Simulation summary

B₂AsSb (#115) by MACE-MPA-0+D3(BJ) (machine-learned potential) -> mean atomic volume 15.6 Å^3/atom
GeSc2Te4 (F222) by GGA-PBEsol -> mean atomic volume 27.8 Å^3/atom
InGaSeTe (P-6m2) by PBE+D3(BJ) -> mean atomic volume 29.8 Å^3/atom
MgHgH₃F (#38), at 2 GPa by PW91 -> mean atomic volume 11.7 Å^3/atom
SrPbZr₂O₆ (#123) by GGA-PBEsol -> mean atomic volume 14.1 Å^3/atom
KLaHfTiO6 (F-43m), at 9 GPa by r²SCAN -> mean atomic volume 12.2 Å^3/atom
WZrS₄ (#187), +3% biaxial strain in the (0001) plane by GFN1-xTB (tight binding) (remark: doubtful: it relaxed to a cell whose proportions differ from the given one's by over 8%) -> mean atomic volume 19.9 Å^3/atom
ordered Si₀.₅Ge₀.₅ (#119) by PET-OMAD-S (machine-learned potential) -> mean atomic volume 16.6 Å^3/atom
NaYIr₅Au₅ (#35) by PET-MAD-S 1.6 (machine-learned potential) -> mean atomic volume 18.7 Å^3/atom
Na₂MnP₂O₇ (#74) by PBE+U -> mean atomic volume 15.8 Å^3/atom
Fe₃CoNi₂ (#12), +3% biaxial strain in the (001) plane by SevenNet-0 (machine-learned potential) -> mean atomic volume 11.6 Å^3/atom
ordered Hf₀.₅Zr₀.₅S₂ (#7) by GGA-PBEsol -> mean atomic volume 19.6 Å^3/atom
ordered Zr₀.₅Ti₀.₅Si₂ (#38) by LDA -> mean atomic volume 14.9 Å^3/atom
L12 TiAl₃ by GGA-PBE -> mean atomic volume 15.8 Å^3/atom
MgSnAs₂ (#156) by LDA -> mean atomic volume 26.9 Å^3/atom
diamond cubic Sn by r²SCAN -> mean atomic volume 35.4 Å^3/atom; vs experimental value: volume 34.19 Å³/atom (diffraction)
Pb₃SnSe₄ (#99) by LDA -> mean atomic volume 26.7 Å^3/atom
GaAlP2 (P3m1), P3m1 order with 38% unlike pairs by GFN1-xTB (tight binding) -> mean atomic volume 21.9 Å^3/atom
InGaAl₂O₆ (#146), +1.2% uniaxial strain along [0001] by GGA-PBEsol -> mean atomic volume 9.8 Å^3/atom
fcc Ag, -3% uniaxial strain along [110] by EAM (force field) -> mean atomic volume 16.9 Å^3/atom; vs experimental value: unstrained Ag (Fm-3m): volume 16.87 Å³/atom (diffraction)
In₃GaPSb₃ (#25), +2.25% biaxial strain in the (001) plane by MACE-MPA-0 (machine-learned potential) -> mean atomic volume 32.4 Å^3/atom
L1₁-ordered PtCu by MACE-MPA-0 (machine-learned potential) -> mean atomic volume 14.0 Å^3/atom
Pb₂O₃ (#14), +1.2% uniaxial strain along [100] by GGA-PBEsol -> mean atomic volume 15.4 Å^3/atom; vs experimental value: unstrained Pb2O3 (P21/c): volume 15.28 Å³/atom (diffraction)
Sc2Ge2Te5 (P-3m1), +2% uniaxial strain along [1-100] by rev-vdW-DF2 -> mean atomic volume 28.8 Å^3/atom